DFT results

crystal; space group; case; experiment; functional; average volume per atom [A^3/atom]
MgGeTi2O6; R3; -; -; MACE-MPA-0 (machine-learned potential); 11.4
VHfZrNbO8; I-4; at 1.5 GPa; -; DFT-r2SCAN; 10.7
ZrSi3C2Ge2; R3m; -; -; DFT-PBEsol; 14.8
ZnS; P3_121; -; ZnS (4-layer polytype, P63mc): volume 19.81 Å³/atom (diffraction); BLYP; 17.7